DFT results

- alpha-LiAlO2 [R-3m], -4.5% uniaxial strain along [0001]: GGA-PBEsol lattice constant a 2.816 Å, lattice constant c 13.56 Å, density 3.526 g/cm³, mean distance to the nearest neighbour 1.947 Å, shortest distance from Li to its first shell of neighbours 2.054 Å, longest distance from Li to its first shell of neighbours 2.054 Å; vs observed: unstrained LiAlO2 (α, R-3m): a = 2.799, c = 14.18 Å, density 3.401 g/cm³
- SrPd [Cmcm]: vdW-DF2 energy of formation -0.94 eV/atom
- fcc Ir, uniaxially strained by +1.2% along [001]: r²SCAN density of states within about 0.2 eV of the Fermi level 0.877 states/eV per atom, mean Fermi velocity 8.225 10⁵ m/s, Drude plasma energy (mean over directions) 10.68 eV, Drude plasma energy (in the basal plane) 10.65 eV, Drude plasma energy (along c) 10.75 eV, resistivity times mean free path, ρλ (mean over directions) 3.758 10⁻¹⁶ Ω m²; vs observed: Ir (Fm-3m): product of resistivity and mean free path 3.8 10⁻¹⁶ Ω m² (film, 295 K, by Fuchs' model, Fuchs-Sondheimer fit of resistivity against thickness)
- Cu3Au-type PdAu<sub>3</sub>: GGA-PBEsol shear modulus (Hill average) 28.66 GPa, Young's modulus (Hill average) 81.71 GPa, highest zone-centre vibration of the computed cell 175.2 cm⁻¹, energy of mixing from Pd and Au in the Fm-3m structure -70.18 meV/atom, Poisson's ratio (Hill average) 0.425, longitudinal speed of sound in a polycrystal 3.529 km/s
- Co3NiAl4 [Im-3m]: GGA-PBEsol density 6.256 g/cm³, mean distance to the nearest neighbour 2.455 Å, lattice constant a 5.670 Å, mean distance from Ni to its 8 nearest neighbours 2.455 Å, mean distance from Co to its 8 nearest neighbours 2.455 Å
- TaTiMo [P3m1]: GGA-PBEsol volume 16.3 Å³/atom
- MgAl<sub>2</sub>O<sub>4</sub> spinel, uniaxially strained by -2% along [001]: rigid-ion Morse (force field) energy relative to the unstrained cell 1.375 meV/atom, uniaxial stress, positive in tension -2.275 GPa
- TaP<sub>2</sub> [P6/mmm]: PET-OMAD-S (machine-learned potential) (remark: doubtful: it relaxed to a cell whose proportions differ from the given one's by over 8%) volume 14.4 Å³/atom
- fluorite CdF2 [Fm-3m], +1.5% biaxial strain in the (001) plane: GGA-PBE energy relative to the unstrained cell 2.813 meV/atom, mean in-plane stress, positive in tension 2.583 GPa
- TiAgIr<sub>2</sub> [P4/mmm]: PET-OMAD-S (machine-learned potential) lowest optical phonon at the zone centre (negative if imaginary) 103.0 cm⁻¹
- Heusler NbRu<sub>2</sub>Al, under 6 GPa: r²SCAN density of states within about 0.2 eV of the Fermi level 0.049 states/eV per atom
- L12 PdCu<sub>3</sub> [Pm-3m], +1.6% equibiaxial strain in (001): GGA-PBEsol density of states within about 0.2 eV of the Fermi level 0.375 states/eV per atom, Drude plasma energy (mean over directions) 6.952 eV, Drude plasma energy (in the basal plane) 6.865 eV, Drude plasma energy (along c) 7.123 eV, resistivity times mean free path, ρλ (mean over directions) 8.297 10⁻¹⁶ Ω m², resistivity times mean free path, ρλ (in the basal plane) 8.454 10⁻¹⁶ Ω m²
- alpha-Hf, sheared by +6.75% between the [1-100] and [11-20] axes: GGA-PBEsol mean distance to the nearest neighbour 3.068 Å, shortest distance from Hf to its first shell of neighbours 3.068 Å, longest distance from Hf to its first shell of neighbours 3.252 Å
- PbTa<sub>2</sub>O<sub>6</sub> [P-31m]: r²SCAN mean electron mass 0.97 m_e
- InBN<sub>2</sub> [P-4m2], -3% equibiaxial strain in (001): GW (G0W0 from PBE) calculated smallest direct gap 1.366 eV
- calcite-type AlBO<sub>3</sub> [R-3c]: GGA-PBE volume 8.2 Å³/atom; vs observed: volume 7.91 Å³/atom (diffraction)